crystal  symmetry  case  functional  remark  result  observed
monoclinic YNbO4  P2/c, monoclinic  -  MACE-MPA-0 (machine-learned potential)  without LO-TO splitting  maximum zone-center phonon frequency (no LO-TO splitting) 756 cm⁻¹  YNbO4 (M fergusonite (monoclinic), C2/c): highest zone-centre phonon = 832 cm⁻¹ (Raman-active modes only, Raman spectroscopy)
monoclinic Sb2SeTe2  C2/m, monoclinic  +1% biaxial strain in the (001) plane  PBEsol  doubtful: the gap is so narrow that the bands may be crossed or inverted  theoretical band gap 0.03 eV  unstrained Sb2SeTe2 (alloy, R-3m): band gap = 0.38 eV (4.2 K, infrared transmission)
orthorhombic Cd3Zn3S5Se  Pmm2, orthorhombic  -  PBE  doubtful  DOS within ~0.4 eV of EF 0.104 states/eV per atom  -
PbFCl-type ZrOS  -  +1% uniaxial strain along [110]  PBEsol  -  a-axis lattice constant 3.583 Å; lattice parameter c 6.311 Å; crystal density 5.709 g/cm3; average nearest-neighbor distance ⟨dNN⟩ 2.357 Å; min. S–1NN distance 2.712 Å; longest S–neighbour distance in the first coordination sphere 3.008 Å  unstrained ZrOS (cubic, P213): density = 4.87 g/cm³